* kyawthuite (BiSbO₄) (C2/c, no. 15): vdW-DF-cx cell volume per atom 13.0 Å³/atom [experiment: volume = 12.86 Å³/atom (293 K, diffraction)]
* MgCuAs (P6₃mc, no. 186): r2SCAN computed minimum vertical gap between the valence and conduction bands 0.08 eV